AlLuO₃ (P3m1) by GGA-PBEsol -> volume 11.4 Å³/atom
MnCoGe (P63/mmc) by MACE-MPA-0 (machine-learned potential) -> volume 12.6 Å³/atom
HfS₃Se₃Zr₂ (P3m1), -4.5% uniaxial deformation along [112̄0] by PET-MAD-S 1.6+D3(BJ) (machine-learned potential) -> volume 23.2 Å³/atom
AsIn₅P₄ (I4̄m2), -1.5% isotropic strain within the (001) plane by GGA-PBE -> volume 26.7 Å³/atom
Ce2SnS5 (Pbam), +0.5% biaxial strain in the (100) plane by CHGNet 0.3.0 (machine-learned potential) (remark: doubtful: it relaxed to a cell whose proportions differ from the given one's by over 8%) -> volume 22.4 Å³/atom
Pb₂SSe (P4/nmm) by r2SCAN+rVV10 -> volume 27.6 Å³/atom
CrSi2 (P6422), -0.75% biaxial strain in the (0001) plane by LDA -> volume 11.1 Å³/atom; vs expt.: unstrained CrSi2 (P6422): volume = 12.02 Å³/atom (diffraction)
BiMnNa (P4/nmm) by GGA-PBE -> volume 25.7 Å³/atom